First-principles data

[LDA] orthorhombic ordered Mg0.75Zn0.25O (Cmmm): theoretical band gap = 3.4 eV
[r2SCAN+SOC] tetragonal Hg2PoTe (P4/mmm), uniaxial strain ∥ [110]: +2%: theoretical band gap = 0.0 eV
[HSE06] cubic Co6Ta2B (Fm-3m), FM state: theoretical band gap = 0.0 eV
[SG4] rhombohedral Al2Cu3AgNi2 (R3m): theoretical band gap = 0.0 eV
[HSE06+D3] trigonal ordered In0.5Ga0.5Se (P3m1): theoretical band gap = 1.4 eV
[WC] trigonal PbFe5 (P-3m1), FM state: theoretical band gap = 0.0 eV
[r2SCAN] cubic InCu3 (Fm-3m): theoretical band gap = 0.0 eV
[HSE06] trigonal Ti6O (P-31c), (0001) plane strained biaxially by +2%: theoretical band gap = 0.0 eV
[HSE06] hexagonal AlSc2BN4 (P-6m2): theoretical band gap = 1.5 eV
[HSE12s] monoclinic ordered Mo0.25W0.75Te2 (Cm): theoretical band gap = 0.0 eV
[PBEsol+DMFT] hexagonal RuZr6TeSe (P-6): theoretical band gap = 0.0 eV
[TPSS] zinc-blende beryllium sulfide, +2% biaxial strain parallel to (001), zero out-of-plane strain: theoretical band gap = 3.2 eV [lab value: unstrained BeS (F-43m): band gap = 5.5 eV]
[HSE06] orthorhombic SnPb2S3 (Pmmn), (001) plane strained biaxially by -0.5%: theoretical band gap = 1.2 eV
[r2SCAN] In2NBi (P4/nmm): theoretical band gap = 0.0 eV
[r2SCAN] Ga2GeN (P63/mmc), at 12 GPa: theoretical band gap = 0.0 eV
[DD-r2SCANH] triclinic C26H26S2 (P-1), P = 1 GPa: theoretical band gap = 3.9 eV
[LDA] monoclinic Pt2Mo2Se5Te3 (Pm): theoretical band gap = 0.0 eV
[LDA (VWN)] hexagonal Ni5Mo (P-62m): theoretical band gap = 0.0 eV
[PBEsol] PdNi3GeSi3 (R3), +2% uniaxial strain along [11-20]: theoretical band gap = 0.0 eV
[DD-RSH-CAM] trigonal antimony sulfobromide (P3m1): theoretical band gap = 1.9 eV [lab value: SbSBr (Pnma): band gap = 2.2 eV]
[DD-PBE0] orthorhombic C5H3Br2N (Fmm2): theoretical band gap = 5.9 eV
[HSE06] monoclinic Co5MoTaW (Cm), lattice fixed to that of WTaMoRu5 (remark: doubtful): theoretical band gap = 0.0 eV
[HSE03] MgZn2HgSe4 (Ama2): theoretical band gap = 1.6 eV
[LDA] Mg2HfPb (P4/mmm): theoretical band gap = 0.0 eV